{"compound": "NaAs4N3O6", "space_group": "P6/mmm", "method": "LDA", "volume per atom [Å^3/atom]": 15.1}
{"compound": "DyPtSb", "space_group": "I-4m2", "system": "-1% uniaxial strain along [001]", "method": "MACE-MPA-0 (machine-learned potential)", "volume per atom [Å^3/atom]": 23.8}
{"compound": "Hf3Pd2Al3", "space_group": "P-62m", "method": "PET-MAD-S 1.6 (machine-learned potential)", "volume per atom [Å^3/atom]": 18.2}
{"compound": "LaO3", "space_group": "Cmcm, orthorhombic", "method": "PBEsol", "volume per atom [Å^3/atom]": 13.1}
{"compound": "γ-Si3N4", "space_group": "Fd-3m, cubic", "system": "under biaxial strain of +3% in the (111) plane", "method": "r2SCAN", "volume per atom [Å^3/atom]": 8.7, "experiment": "unstrained Si3N4 (P63/m): volume = 10.39 Å³/atom (200 K, diffraction)"}
{"compound": "Y2TiN3", "space_group": "Cmmm, orthorhombic", "method": "MACE-MPA-0 (machine-learned potential)", "volume per atom [Å^3/atom]": 13.2}
{"compound": "As2S3", "space_group": "P-1, triclinic", "method": "r2SCAN+D3(BJ)", "volume per atom [Å^3/atom]": 24.6, "experiment": "volume = 24.42 Å³/atom (diffraction)"}
{"compound": "InGa2Se4", "space_group": "P-42m, tetragonal", "system": "under biaxial strain of +1.2% in the (100) plane", "method": "PBEsol", "volume per atom [Å^3/atom]": 27.0}